Computed values

Compound; Symmetry; Case; Functional; Remark; Result; experiment
hexagonal Ni₃Sn (0001) surface; -; 10.6 Å thick film; DFT (PBE); -; work function φ 4.70 eV; -
gamma-CuBr; F-43m; -; AM05; -; "VRH shear modulus G 11.12 GPa; Hill-averaged Young's modulus 31.01 GPa; elastic stiffness constant C11 56.85 GPa; elastic stiffness constant C12 44.55 GPa; elastic stiffness constant C44 16.53 GPa; Hill-averaged Poisson ratio 0.394"; C11 43.5 GPa, C12 34.9 GPa, C44 14.7 GPa
orthorhombic MnCo₃ (110) surface; Pmmm; 4.0 Å thick film; r2SCAN meta-GGA; doubtful: the cells may differ in a second way, such as a distortion that only some of them made, so their differences needn't come from the stated change; "DOS within ~0.2 eV of EF 1.084 states/eV per atom; electron spin polarization in an energy window around EF -63.58 %; maximum site-projected spin moment 3.959 μB"; -
laurionite-type HPbOBr (100) surface; -; 7.3 Å thick film; HSE06@PBE; -; calculated smallest direct gap 4.210 eV; -
monoclinic HfZrS₄; P2/m; -; DFT-LDA; doubtful: it includes the strain energy of another functional's geometry; heat of formation -1.70 eV atom⁻¹; -
Ba3Sr3P4O16; C2/m; -; DFT (PBEsol); -; heat of formation -2.99 eV atom⁻¹; -
beta-TaNO (001) surface; -; 5.2 Å thick film; MACE-MPA-0 (machine-learned potential); -; specific surface energy 1.23 J/m²; -
tetragonal CoNiSi₄ (101) surface; P4/mmm; 6.2 Å thick film; DFT (PBE); -; specific surface energy 1.25 J/m²; -
orthorhombic Rb₂PbO₃; Cmc2₁; Al_{Pb} defect, 1 out of 6; DFT (PBE); -; "a-axis length 11.00 angstrom; length of lattice vector b 7.563 angstrom; unit-cell edge length c 6.011 angstrom; ⟨d⟩ from the doped site to its 5 NNs 1.898 angstrom; change in average atomic volume -2.525 %"; -
PbBr2; P3m1; neutral Br vacancy (site 2 of 6), 36-atom cell; optB88-vdW; -; "calculated maximum gap around the Fermi energy 1.730 eV; calculated HOMO-LUMO gap 0.047 eV"; undoped PbBr2 (Pnma): band gap 4.1 eV (8 K, two-photon excitation spectroscopy)
NbMoCN; P3m1; -; DFT (PBE); -; "a-axis length 2.932 angstrom; unit-cell edge length c 5.782 angstrom"; -
PbCaTi2O6; I-42m; -; AM05; -; V/N 11.6 Å^3/atom; -
rhombohedral In₂O₃; -; Sn_{In} defect, 1 out of 16; r2SCAN meta-GGA; -; "a-axis length 5.520 angstrom; unit-cell edge length c 14.58 angstrom; ⟨d⟩ from the doped site to its 6 NNs 2.110 angstrom; change in average atomic volume 0.586 %"; -
VRu2Fe; Fm-3m; Ta substituting for V, 1 in 8; MACE-MPA-0 (machine-learned potential); -; substitutional energy -0.14 eV; -
BiSbTe3; P2/m; sheet, 1 layer; SevenNet-l3i5+D3(BJ) (machine-learned potential); -; cleavage energy 0.45 J/m²; -
CoCu; C2/m; (100) surface, 16.2 Å film; EAM (force field); -; specific surface energy 1.71 J/m²; -
beta-PtI₂ (010) surface; P2₁/c; 12.8 Å thick film; HSE06 hybrid DFT; -; calculated bandgap energy 1.12 eV; -
trigonal TiSiC₂ (11-20) surface; P3m1; 6.5 Å thick film; DFT (PBE); doubtful: it includes the strain energy of another functional's geometry; specific surface energy 1.89 J/m²; -
rhombohedral Mg₃GaAlO₆; R3m; -; r2SCAN meta-GGA; -; "a-axis length 3.178 angstrom; unit-cell edge length c 40.70 angstrom"; -
CdZn5O6; P3m1; neutral O vacancy (site 1 of 6), 36-atom cell; optB88-vdW; doubtful; calculated maximum gap around the Fermi energy 0.881 eV; -
hexagonal Ti₇Nb₃Si₆; P-62m; Hf_{Ti} defect (15-fold site), 1 out of 14; PET-OMat-S (machine-learned potential); -; substitutional energy -0.08 eV; -
hexagonal Nb₆AlSiC₄; P-6m2; V_{Nb}⁰ defect (site 1 of 3), 48-atom simulation cell, with respect to the elemental phases; PET-OMAD-S (machine-learned potential); -; E_form 3.82 eV; -
ilmenite-type LiNbO3; R-3; neutral Nb vacancy, 40-atom cell; DFT (PBEsol); -; "net μ_spin per cell 5 μB; maximum site-projected spin moment 0.758 μB"; -
triclinic GaAl₃P₄; P1; Ga_{P}⁰ defect (site 2 of 4), periodic cell with 32 atoms; r2SCAN meta-GGA; -; "calculated maximum gap around the Fermi energy 0.580 eV; calculated HOMO-LUMO gap 0.408 eV"; -